First-principles data

Mn2O3 [R-3, #148] was studied in r2SCAN, where its lowest zone-center optical phonon frequency (negative if imaginary) equals -77.32 cm⁻¹.

Within PBEsol, Nb2Pt [I4/mcm, #140] is found to have a volume of 17 Å³ per atom.

antiperovskite Ca3SnO [Pm-3m, #221] (+1.5% [111] uniaxial strain) was studied in HSE12s, where its volume equals 23 Å³ per atom. Measurements on unstrained Ca3SnO (Pm-3m) find a volume of 22.59 Å³/atom (diffraction).

Within vdW-DF3-opt2, CaGeSe2 [Fd-3m, #227] is found to have a c44 of 23.96 GPa, a Poisson's ratio (Voigt–Reuss–Hill average) of 0.235, a polycrystalline longitudinal sound velocity of 4.725 km s⁻¹, an isotropic aggregate VS of 2.780 km s⁻¹ and a Debye characteristic temperature from elastic data of 316.6 K.

Within PBEsol+D3(BJ), SnSiGe2 [Pmc21, #26] is found to have a volume of 24 Å³ per atom.

AgAl2Te4 [P-42m, #111] was studied in LDA (remark: without LO-TO splitting), where its ω_max(Γ) equals 352 cm⁻¹.

Hf3Pd [Pm-3n] was studied in LDA, where its volume equals 19 Å³ per atom.

Within r2SCAN, C14 Laves phase URe2 (+1% [0001] uniaxial strain) is found to have a mean ε_trans of -0.381 %.

Within PBEsol, Na4BaAs2 [R-3m, #166] (+1% biaxial strain parallel to (10-10)) is found to have a volume of 27 Å³ per atom.

Mn6C [P-31m, #162] was studied in HSE06, where its volume equals 10 Å³ per atom.

Within HSE06+BSE, RaTiF6 [R-3m] is found to have an Eb^exc of the direct-exciton ground state of 3.321 eV, a spectral position of the lowest-energy bright exciton of 4.115 eV and a refractive index n at 589 nm with electron-hole interaction of 1.630.

Within r2SCAN, SrCu3O4 [Cmmm] is found to have a net spin moment of 0.1 Bohr magnetons per atom.

Within PBEsol, La3Au2 [R-3c] (remark: without LO-TO splitting) is found to have an ω_max(Γ) of 123 cm⁻¹.

Within HSE06+D3(BJ), C6H2Cl2N2O [P212121] is found to have an effective mass of electrons of 3.96 m_e.

CH4 [I-43m, #217] was studied in rev-vdW-DF2, where its photon energy at which the absorption coefficient reaches 10 μm⁻¹ equals 8.144 eV, its spectral reflectance at 589 nm equals 3.330 %, its 589 nm refractive index equals 1.446, its absorption index k at 589 nm equals 0.000, its 193 nm refractive index equals 1.593 and its absorption index k at 193 nm equals 0.000.

Within MACE-MPA-0 (machine-learned potential), FePt6Ag [P4/mmm, #123] is found to have an incompressibility of 213 GPa.

Within SevenNet-l3i5 (machine-learned potential), UNiGa [P-62m, #189] is found to have a VRH shear modulus G of 27.05 GPa, a polycrystalline Young's modulus (Hill) of 74.83 GPa, a c11 of 114.2 GPa, a c12 of 85.37 GPa, a c13 of 101.8 GPa and a c33 of 218.2 GPa.

Within HISS, Y2CuZn4Ga3 [P-4m2, #115] is found to have a volume of 18 Å³ per atom.

Within EAM (force field), PtAgCu2 [P2/m, #10] (remark: without LO-TO splitting) is found to have an ω_max(Γ) of 249 cm⁻¹.

MgMn2Hg2Te5 [Cm, #8] (antiferromagnetic order between adjacent (010) planes) was studied in r2SCAN, where its volume equals 34 Å³ per atom.

V2Ti3Si4 [P21/c, #14] (+1.5% biaxial strain parallel to (001)) was studied in PET-OMat-S (machine-learned potential), where its E(ε) − E(0) equals 6.455 meV per atom and its mean in-plane normal stress in the tension-positive convention equals 4.625 GPa.

TiCr2B4 [Immm, #71] was studied in PBEsol, where its heat of formation equals -0.8 eV atom⁻¹.

LiVPO5 [Aem2, #39] was studied in HSE03, where its net spin moment equals 0.1 Bohr magnetons per atom.

WAl5 [R32, #155] (-1% biaxial strain parallel to (10-10)) was studied in PBEsol, where its volume equals 15 Å³ per atom.